{"formula": "NdRuAsO", "sg": "P4/nmm, tetragonal", "case": "(100) surface plane, 4.0 Å thick layer", "xc": "PBEsol+SOC", "calculated VBM–CBM gap [eV]": 0.0}
{"formula": "MoAl2", "sg": "Cmcm, orthorhombic", "case": "(001) surface plane, 9.2 Å thick layer", "xc": "HISS", "calculated VBM–CBM gap [eV]": 0.0, "expt.": "bulk MoAl2 (phase not stated): band gap = 0 eV (metallic, no gap)"}
{"formula": "Cu2ZnI4", "sg": "I-42m, tetragonal", "case": "(101) surface plane, 10.6 Å thick layer", "xc": "sX-LDA", "calculated VBM–CBM gap [eV]": 3.5, "expt.": "Cu2ZnI4 (I-42m): band gap = 3.1 eV (film, optical absorption)"}
{"formula": "Hf4C2AsSe", "sg": "P-6m2, hexagonal", "xc": "HSEsol", "calculated VBM–CBM gap [eV]": 0.0}
{"formula": "NaBaSr3Ta3O12", "sg": "R-3m, rhombohedral", "xc": "PBEsol", "calculated VBM–CBM gap [eV]": 3.0}
{"formula": "Co2PtNi8", "sg": "C2/m, monoclinic", "case": "(100) surface plane, 12.3 Å thick layer", "xc": "r²SCAN", "calculated VBM–CBM gap [eV]": 0.0}
{"formula": "Ba4PdAu3", "sg": "Pmm2", "xc": "N12", "calculated VBM–CBM gap [eV]": 0.0}
{"formula": "InGaSSe", "sg": "P3m1, trigonal", "case": "2D sheet, number of layers: 4", "xc": "HSE06+D3", "calculated VBM–CBM gap [eV]": 1.7}
{"formula": "Sn3Ge2", "sg": "Imma, orthorhombic", "xc": "HSE06", "calculated VBM–CBM gap [eV]": 0.0}
{"formula": "CsNaTe", "sg": "P4/nmm, tetragonal", "case": "(100) surface plane, 7.9 Å thick layer", "xc": "HISS", "calculated VBM–CBM gap [eV]": 2.5}
{"formula": "Au4InGa2", "case": "(10-11)-oriented film, approximately 11 Å thick, indexed in the ordered unit cell, with Al on the outermost Ga sites", "xc": "HSE06", "calculated VBM–CBM gap [eV]": 0.0}
{"formula": "Ga4AlAs5", "sg": "Cm, monoclinic", "xc": "HSE06@PBE", "calculated VBM–CBM gap [eV]": 1.5, "expt.": "Al0.2Ga0.8As (alloy, F-43m): band gap = 1.76 eV (film, low temperature, -400 mV bias, photocurrent onset)"}